Simulation summary

W3RuIr2 (space group P4/mmm), (101) surface, 10.7 Å film / r²SCAN+SOC / work function Φ 4.6 eV
MoTi (space group Pmmn), (010) facet, 6.7 Å slab / BLYP / work function Φ 3.7 eV
NiRh<sub>2</sub>Ta (space group I4/mmm), (100) facet, 5.8 Å slab / DFT (r2SCAN) / work function Φ 4.5 eV
Pt<sub>2</sub>Mo (space group Immm), (110) facet, 6.8 Å slab / DFT (r2SCAN) / work function Φ 5.2 eV
tetragonal molybdenum dioxide, (101) facet, 5.2 Å slab / DFT (LDA) / work function Φ 4.8 eV [measured: MoO2 (monoclinic distorted rutile, P21/c): work function 5.15 eV (VLEED)]
PdRuAs (space group F-43m), (110) facet, 8.1 Å slab / hybrid DFT (HSE06) / work function Φ 4.7 eV
CuPd<sub>3</sub>Pt<sub>2</sub> (space group P4/mmm), (110) facet, 7.8 Å slab / hybrid DFT (HSE06) / work function Φ 5.3 eV
Zr4AuIn3 (space group P4/mmm), (110) surface, 4.4 Å film / r²SCAN+D3(BJ) / work function Φ 4.0 eV